First-principles data

formula & symmetry & system & theory & theoretical band gap Eg [eV] & measured \\
\hline
NaAuS2 & Amm2 & no spin & HSE06 hybrid DFT & 1.09 & - \\
potassium triselenide & #18 & start: r²SCAN & GW (G₀W₀@r2SCAN) & 2.54 & - \\
Cu2PbO2 & #15 & - & r2SCAN meta-GGA & 0.85 & band gap 1.7 eV (powder, optical measurement) \\
lead hexafluorozirconate & #67 & - & HSE06 hybrid DFT & 6.57 & - \\